{"compound": "BaCu2GeSe4", "space_group": "P3121", "method": "HSE06 hybrid DFT", "calculated minimum direct energy gap [eV]": 1.60, "observed": "band gap = 1.88 eV (powder)"}
{"compound": "CsSb2S4", "space_group": "P-1", "method": "HSE06+D3", "calculated minimum direct energy gap [eV]": 2.22, "calculated electronic band gap E_g with SOC included [eV]": 1.74, "crystal density [g/cc]": 4.53, "energy relative to competing phases [meV per atom]": -20, "observed": "optical gap = 2.05 eV (at an unstated temperature)"}
{"compound": "Ba6Y2Fe4O15", "space_group": "P2/c", "method": "r²SCAN+U", "calculated minimum direct energy gap [eV]": 2.99}
{"compound": "Sb4O5I2", "space_group": "#14", "method": "r²SCAN+rVV10", "calculated minimum direct energy gap [eV]": 2.46}
{"compound": "gadolinium orthovanadate", "space_group": "#141", "method": "HSE06 hybrid DFT", "calculated minimum direct energy gap [eV]": 4.52}
{"compound": "chalcopyrite SnBeAs2", "method": "HSE06 hybrid DFT", "calculated minimum direct energy gap [eV]": 1.53, "crystal density [g/cc]": 5.22, "energy relative to competing phases [meV per atom]": -63}
{"compound": "YAG (yttrium aluminum garnet)", "method": "HSE06 hybrid DFT", "calculated minimum direct energy gap [eV]": 6.26, "observed": "band gap = 6.6 eV (garnet)"}
{"compound": "Tl2B12H12", "space_group": "Fm-3", "method": "HSE06 hybrid DFT", "calculated minimum direct energy gap [eV]": 5.68, "calculated electronic band gap E_g with SOC included [eV]": 4.66}
{"compound": "ScSr2SbO6", "space_group": "#14", "method": "HSE06 hybrid DFT", "calculated minimum direct energy gap [eV]": 5.79}
{"compound": "NiCs2Cl5", "space_group": "#123", "method": "HSE06 hybrid DFT", "calculated minimum direct energy gap [eV]": 1.84, "calculated electronic band gap E_g with SOC included [eV]": 1.80}
{"compound": "Nb2ZrZnO8", "space_group": "#15", "method": "HSE06 hybrid DFT", "calculated minimum direct energy gap [eV]": 4.99, "calculated electronic band gap E_g with SOC included [eV]": 4.93}
{"compound": "half-Heusler yttrium platinum antimonide", "method": "HSEsol", "calculated minimum direct energy gap [eV]": 1.04, "crystal density [g/cc]": 9.77, "energy relative to competing phases [meV per atom]": -202, "observed": "band gap = 0.16 eV (high-temperature resistivity)"}
{"compound": "monoclinic zinc tungsten oxide", "method": "HSE06 hybrid DFT", "calculated minimum direct energy gap [eV]": 4.44}
{"compound": "TiMgDy2O6", "space_group": "#14", "method": "HSE06 hybrid DFT", "remark": "4f levels left out", "calculated minimum direct energy gap [eV]": 5.22, "calculated electronic band gap E_g with SOC included [eV]": 5.05}
{"compound": "Ni2MgO3", "space_group": "#71", "method": "r2SCAN meta-GGA", "calculated minimum direct energy gap [eV]": 2.73}
{"compound": "Gd2BaS4", "space_group": "#62", "method": "HSE06 hybrid DFT", "calculated minimum direct energy gap [eV]": 2.66, "calculated electronic band gap E_g with SOC included [eV]": 2.65}
{"compound": "Ga3AlP4", "space_group": "P-43m", "method": "HSE06 hybrid DFT", "calculated minimum direct energy gap [eV]": 2.31}
{"compound": "β-vanadia", "method": "HSE06 hybrid DFT", "calculated minimum direct energy gap [eV]": 3.21, "observed": "V2O5 (Pmmn): smallest direct gap = 2.3 eV (powder, diffuse reflectance)"}
{"compound": "Al4ZnCa3O10", "space_group": "#29", "method": "HSE06 hybrid DFT", "calculated minimum direct energy gap [eV]": 5.39}
{"compound": "beta-arsenic(III) telluride", "method": "HSE06+D3", "calculated minimum direct energy gap [eV]": 0.28, "crystal density [g/cc]": 6.82, "energy relative to competing phases [meV per atom]": 10, "observed": "As2Te3 (monoclinic, C2/m): band gap = 1.0 eV (0 K), density = 6.25 g/cm³"}
{"compound": "Sn3MgLa2Sr2O12", "space_group": "#1", "method": "HSE06 hybrid DFT", "calculated minimum direct energy gap [eV]": 4.61}
{"compound": "thallium(I) hexafluoroarsenate", "space_group": "#148", "method": "HSE06 hybrid DFT", "calculated minimum direct energy gap [eV]": 6.13}
{"compound": "AuSiP", "space_group": "#160", "method": "HSE06 hybrid DFT", "calculated minimum direct energy gap [eV]": 1.59}
{"compound": "BaSO4", "space_group": "Pnma", "method": "HSE06 hybrid DFT", "calculated minimum direct energy gap [eV]": 8.30}
{"compound": "Ag2SiS3", "space_group": "#9", "method": "r²SCAN+rVV10", "calculated minimum direct energy gap [eV]": 2.27}
{"compound": "In2AgPSe2", "space_group": "#119", "method": "HSE06 hybrid DFT", "calculated minimum direct energy gap [eV]": 0.86, "calculated electronic band gap E_g with SOC included [eV]": 0.79}
{"compound": "CuGePS", "space_group": "R3m", "method": "HSE06 hybrid DFT", "calculated minimum direct energy gap [eV]": 0.66, "crystal density [g/cc]": 4.37, "energy relative to competing phases [meV per atom]": -14}
{"compound": "Hf3SiO8", "space_group": "#215", "method": "HSE06 hybrid DFT", "calculated minimum direct energy gap [eV]": 6.10}
{"compound": "pseudocubic Si3P4", "space_group": "#215", "method": "r²SCANh", "calculated minimum direct energy gap [eV]": 1.17, "crystal density [g/cc]": 2.64, "energy relative to competing phases [meV per atom]": 33}
{"compound": "Ta2SrSb2O9", "space_group": "#139", "method": "HSE06 hybrid DFT", "calculated minimum direct energy gap [eV]": 3.45, "crystal density [g/cc]": 7.67, "energy relative to competing phases [meV per atom]": 150}
{"compound": "Ag2Ta4O11", "space_group": "R-3c", "method": "HSE06 hybrid DFT", "calculated minimum direct energy gap [eV]": 4.22, "calculated electronic band gap E_g with SOC included [eV]": 4.12, "crystal density [g/cc]": 9.00, "energy relative to competing phases [meV per atom]": -18, "observed": "band gap = 3.9 eV (powder)"}
{"compound": "calcite-type nitrate of soda", "method": "HSE06 hybrid DFT", "calculated minimum direct energy gap [eV]": 5.36}